DFT results

At the r²SCAN level, the TiVO4(110) surface [Pma2] shows an E_surf of 0.60 J m⁻².

At the r2SCANh level, Sr7PtSn8O24 [P4mm] shows a heat of formation of -2.28 eV per atom.

At the r²SCAN level, Sb2SiO5 [Cmc2_1] shows a volume of 13.7 Å³/atom.

According to HSE06, Ba6MgNi2W3O18 [I4/mmm] has a computed VBM–CBM gap of 4.41 eV.

According to r²SCAN, NbIr2 [I4/mmm] (spin-restricted) has a volume of 15.3 Å³/atom.

At the r²SCAN level, FeNiSi2 [P2_1] shows a G of 127 GPa and a Young's modulus (Y) of 315 GPa.

At the r2SCAN+rVV10 level, the KIn3Cl4(10-11) surface [R3m] shows an E_surf of 0.24 J m⁻².

According to r²SCAN, Ca16Hf15TeO48 [P1] has a mean sound velocity (Debye average) of 4.12 km s⁻¹, a fastest elastic wave speed in any crystal direction of 6.82 km s⁻¹, a slowest speed of sound in any crystal direction of 3.51 km s⁻¹, an acoustic impedance Z (polycrystal) of 44.7 MRayl and a minimum lattice thermal conductivity at 300 K (Cahill model) of 1.18 W/(m K).

According to r2SCAN+rVV10, Cu2Hg2CdBe3Al2Te10 [C2] has a shallow-donor binding energy in the hydrogenic effective-mass approximation of 25.2 meV, a hydrogenic donor radius of 24.1 angstrom and a static relative permittivity εr screening a point charge of 11.7.

At the r²SCAN level, BaPaTaO6 [P312] (remark: without LO-TO splitting) shows a top zone-centre optical mode of 725 cm-1.

At the HSE06 level, fluorite-type MgF2 shows a computed VBM–CBM gap of 8.85 eV. When MgF2 (P42/mnm) is measured, the band gap is 12.4 eV (reflectance).

According to r2SCAN+rVV10, CsRb2CaH5 [Immm] has a magnetization M of 0.00 μB/atom.

At the HSE06 with spin-orbit coupling where it matters, averaged at 300 K, over all directions level, Ag2HgSiTe2Se2 [C2] shows an average hole effective mass (HSE06) of 0.47 m_e.

At the HSEsol level, MgZnO2 [Pmc21] shows a computed VBM–CBM gap of 3.82 eV. Measurements on MgZnO2 (alloy, P63mc) find a band gap of 4.5 eV (film).

According to PBEsol, Zr4N5Te [P-3m1] has a compression modulus of 130 GPa.

At the r2SCAN+rVV10 level, IrPtB [Pnma] shows a magnetization M of 0.00 μB/atom.

At the r²SCAN level, AgCuU2V2O12 [P2_1/c] shows a heat of formation of -2.48 eV per atom.

According to r2SCAN+rVV10, a V_O (q = 0) center in Ba4Fe6O12(SeO4) [I-43m] (O-rich limit) has a formation energy of 1.32 eV.

At the r2SCAN+rVV10 level, MgZn2TeSe2 [I-4m2] shows a magnetization M of 0.00 μB/atom.

According to HSE06, BaCaTi2O6 [C2/c] has a computed direct gap Eg^dir of 5.96 eV, a computed fundamental gap including spin–orbit effects of 5.91 eV, a calculated density of 3.92 g/cc and an E_hull (compound itself excluded from the hull) of 8 meV/atom.

According to QSGW with the vertex, GeS2 [P-3m1] has a QP energy gap at the vertex-corrected QSGW level of 1.93 eV and a vertex-corrected QSGW direct band gap of 2.42 eV. Experimentally, GeS2 (amorphous, glass) has an optical gap of 3.2 eV (approximate).

At the r²SCAN level, the BaCaPd4Si4(013) surface [Pmma] shows an electron work function of 3.49 eV.

According to HSE06, Na3Ga(HPO4)(PO4)(OH) [C2/m] has a computed direct gap Eg^dir of 6.11 eV.

According to HSE06, GaRh3O6 [R3] has a computed VBM–CBM gap of 2.96 eV.